Compound  Symmetry  Case  Functional  Result  experiment
B$_{2}$Te$_{5}$  I4/m  -  revPBE  m$_{e}$* 0.37 m_0  -
Cr$_{2}$Cu$_{2}$PAs  P4mm  -  revTPSS  magnetization M 0.02 Bohr magnetons per atom  -
SnSi$_{6}$Ge$_{7}$  R3m  +2% uniaxial strain along [0001]  PET-MAD-S 1.6 (machine-learned potential)  strain energy per atom 3.590 meV per atom; uniaxial stress (+ tensile, − compressive) 2.593 GPa  -
SnTi$_{2}$Pb$_{3}$O$_{9}$  P4/mmm  at 3 GPa  PBEsol+U  calculated minimum direct band gap 2.057 eV  -
1T-SnSe2  P-3m1  -  SevenNet-0+D3(BJ) (machine-learned potential)  V/N 24.9 Å^3/atom  volume 25.64 Å³/atom (diffraction)
4H-ZnS  P63mc  -0.8% biaxial strain in the (0001) plane  AM05  V/N 19.0 Å^3/atom  unstrained ZnS (4-layer polytype, P63mc): volume 19.81 Å³/atom (diffraction)
Al$_{5}$PAs$_{4}$  I$\bar{4}$m2  -  GGA-PBEsol  cell parameter a 3.990 Å; length of lattice vector c 28.15 Å; crystallographic density D$_{x}$ 3.450 g/cm³; average nearest-neighbor distance 2.436 Å  -
Hf$_{2}$SnBaO$_{6}$  Amm2  -  GGA-PBEsol  calculated energy band gap 3.41 eV  -
Sc$_{2}$YTiO$_{6}$  R32  -  DFT-LDA  magnetization M 0.10 Bohr magnetons per atom  -
MoZn3  Pm-3m  on the lattice of TiZn3  GGA-PBE  density of electronic states g(E) within roughly 0.2 eV on either side of the Fermi level 0.270 states/eV per atom; VRH shear modulus G 65.68 GPa; E$_{Hill}$ 164.4 GPa; elastic stiffness constant C$_{11}$ 175.6 GPa; elastic stiffness constant C$_{12}$ 77.73 GPa; elastic stiffness constant C$_{44}$ 80.00 GPa  -
VHfBa$_{2}$S$_{6}$  P$\bar{3}$m1  -  GGA-PBE  E$_{f}$ -1.75 eV per atom  -
InAlAsSb  P3m1  -0.5% uniaxial strain along [11-20]  GGA-PBEsol  cell parameter a 4.295 Å; length of lattice vector c 7.142 Å; crystallographic density D$_{x}$ 4.942 g/cm³; average nearest-neighbor distance 2.608 Å; shortest Al–neighbor distance in the first coordination shell 2.563 Å; maximum distance from Al to its first-shell neighbors 2.667 Å  -